DFT results

At the SevenNet-0 (machine-learned potential) level, Sn3AsO4F3 [R3] shows a lowest optical phonon at the zone centre (negative if imaginary) of 49.01 cm⁻¹.
According to PBEsol, ZrRuFeSn [F-43m] has a bulk modulus of 200 GPa.
At the AM05 level, SbSO [I4/mmm] shows a lowest optical phonon at the zone centre (negative if imaginary) of 40.36 cm⁻¹.
According to r2SCAN, Hf5TiS6 [P-62m] (-1% biaxial strain in the (0001) plane) has a lattice constant a of 5.794 Å, a lattice constant c of 6.840 Å, a density of 9.458 g/cm³, a mean distance to the nearest neighbour of 2.563 Å, a shortest distance from S to its first shell of neighbours of 2.546 Å and a longest distance from S to its first shell of neighbours of 2.605 Å.
At the HLE16 level, NaIF6 [R-3] shows a theoretical band gap of 4.16 eV.
According to vdW-DF, Mg2Zn2SeTe3 [P-4m2] (at the lattice parameters of Cd2Zn2SeTe3) (remark: without LO-TO splitting) has a highest zone-center phonon of 289 cm-1.
According to HSE06, TaRh2 [P-1] has a density of states within about 0.4 eV of the Fermi level of 0.418 states/eV per atom.
According to r2SCAN, L12 Ni3Ge [Pm-3m] has a lattice constant a of 3.533 Å, a density of 9.368 g/cm³, a mean distance to the nearest neighbour of 2.498 Å, a shortest distance from Ni to its first shell of neighbours of 2.498 Å and a longest distance from Ni to its first shell of neighbours of 2.498 Å. In the lab, Ni3Ge (Pm-3m) shows a = 3.556 Å (Cu3Au type).
According to HSE06+D3(BJ), HRhTe2 [Pmn21] has a theoretical band gap of 0.00 eV.
According to PBEsol, LaAgCuAl3 [P-6m2] has a lowest optical phonon at the zone centre (negative if imaginary) of 109.8 cm⁻¹, a resistivity from phonons at 300 K (in the basal plane) of 19.11 μΩ cm, a resistivity from phonons at 300 K (along c) of 18.57 μΩ cm, an electron-phonon coupling constant λ of 0.307 and an electrons' mean free path at 300 K of 10.10 nm.
At the PBEsol level, zircon-type ScVO4 [I41/amd] shows a highest zone-centre vibration of the computed cell of 921.7 cm⁻¹.
At the HISS level, BaGa [R-3m] (+3% uniaxial strain along [11-20]) shows a theoretical band gap of 0.00 eV.
According to r²SCAN+rVV10, K2SnCl6 [P-3m1] (remark: doubtful) has a hole mass (harmonic mean over directions) of 1.456 m_e.
At the HSE06 level, Cs2RbNa3As2 [R-3m] (remark: doubtful: the cell and its end members may not have kept one structure) shows an energy of mixing from Cs3Na3As2 and Rb3Na3As2 in the R-3m structure of 14.68 meV/atom.
At the PBEsol level, Pt3In2Cu [P-3m1] shows a resistivity times mean free path, ρλ (along c) of 13.08 10⁻¹⁶ Ω m².
At the PET-OMat-S+D3(BJ) (machine-learned potential) level, Sr2SbBr [R-3m] shows a volume of 35.7 Å³/atom.
According to PBEsol, CaMgPH [R-3m] (-1% (11-20) biaxial strain) has a volume of 17.8 Å³/atom.
At the MS2 level, NbNiAs [P-62m] (on the lattice of MoNiAs) shows a density of states within about 0.2 eV of the Fermi level of 0.515 states/eV per atom.
At the HSE06 level, Ca2PtCu3 [R-3m] shows a density of states within about 0.2 eV of the Fermi level of 0.318 states/eV per atom.
According to PBEsol, Heusler MnCo2Si [Fm-3m] (-1% (001) biaxial strain) has a volume of 10.7 Å³/atom. In experiments on unstrained MnCo2Si (Fm-3m), the volume is 11.09 Å³/atom (diffraction).
According to PET-MAD-S 1.6 (machine-learned potential), LiZrRhGe [F-43m] (remark: without LO-TO splitting) has a highest zone-center phonon of 355 cm-1.
According to PET-OMAD-S (machine-learned potential), Cd2SiO4 [P-3m1] has a volume of 13.2 Å³/atom.
At the PBEsol level, Ti3Ge [Pm-3m] shows a volume of 15.5 Å³/atom.
According to r2SCAN, KRbSiF2Cl4 [Cm] has a mean distance from K to its 11 nearest neighbours of 3.347 Å.
At the LDA (VWN) level, Mo3Sn [P4/mmm] shows a density of states within about 0.2 eV of the Fermi level of 1.093 states/eV per atom and a mean Fermi velocity of 3.698 10⁵ m/s.
At the r2SCAN level, Zr3WO8 [P1] shows a volume of 11.4 Å³/atom.
At the rVV10 level, CuNiBi2In8 [I4/mmm] shows a density of states within about 0.4 eV of the Fermi level of 0.459 states/eV per atom.
At the PBEsol level, KGaPo2 [I4/mcm] shows a formation energy of -0.48 eV/atom.
According to RS-DDH, AlNH2 [Cm] (at the lattice parameters of GaNH2) has a theoretical band gap of 6.77 eV.
At the PET-OMat-S (machine-learned potential) level, Ru2Pt3 [R-3m] (+2.4% (0001) biaxial strain) shows a volume of 15.3 Å³/atom.
According to r2SCAN, zinc-blende MgSe [F-43m] (-1.6% biaxial strain in the (001) plane) has a density of 3.312 g/cm³, a mean distance to the nearest neighbour of 2.563 Å, a shortest distance from Se to its first shell of neighbours of 2.563 Å, a longest distance from Se to its first shell of neighbours of 2.563 Å and a strain normal to the (001) plane of 2.117 %. When unstrained MgSe (cubic) is measured, the density is 4.2 g/cm³.
At the r²SCAN+D4 level, CdZn3O4 [P-4m2] shows a volume of 12.7 Å³/atom.